We ran DD-RSH-CAM on GaInO3 (space group P2/m) and found that its computed minimum direct band gap is 3.788 eV. Experimentally, GaInO3 (β-Ga2O3 type, C2/m) has a band gap of 3.3 eV (approximate).

When Cd2Ga2O5 (space group R3m) ([0001]–[11-20] shear strain: +5.4%) is calculated with HSE06, the computed minimum direct band gap is 1.324 eV.

When Ga2SiGeO6 (space group P31m) (at 12 GPa) is calculated with LDA, the computed minimum direct band gap is 3.829 eV.

We ran HSE06 on Rb2ZnSnTe4 (space group I-42m) (-1% uniaxial deformation along [001]) and found that its computed minimum direct band gap is 1.929 eV, its hole effective mass (harmonic mean over directions) is 0.679 m0, its ΔE vs. the undeformed cell is 0.569 meV atom⁻¹ and its σ (uniaxial, tension positive) is -0.477 GPa.

When LiNbO3-type ZnSnO3 (space group R3c) is calculated with WC, the computed minimum direct band gap is 1.345 eV. Measurements on it find a band gap of 3.4 eV.

When C3H6MoN2O6 (space group P21/m) (at 3 GPa) is calculated with r2SCAN+rVV10, the computed minimum direct band gap is 2.934 eV.

When CH3Cl (space group Cmc21) is calculated with vdW-DF3-opt2, the computed minimum direct band gap is 5.462 eV.

We ran LC-ωPBE on alpha-SnS ((001) plane strained biaxially by +1.6%) and found that its computed minimum direct band gap is 5.986 eV. In the lab, unstrained SnS (alpha-SnS, orthorhombic Pnma) shows a smallest direct gap of 1.3 eV (single crystal, 300 K, spectroscopic ellipsometry).

We ran PBEsol on Be3ZnSTe3 (space group R3m) and found that its computed minimum direct band gap is 1.697 eV.

When Li3BiSe4 (space group I-42m) is calculated with HSE06, the computed minimum direct band gap is 1.508 eV.

When C8H10S4 (space group P21) is calculated with r2SCAN+D3(BJ)-ATM, the computed minimum direct band gap is 2.224 eV.

When NaHTe (space group P4/nmm) is calculated with HSE06+D3, the computed minimum direct band gap is 3.072 eV and the median optical transition energy E_med is 6.499 eV.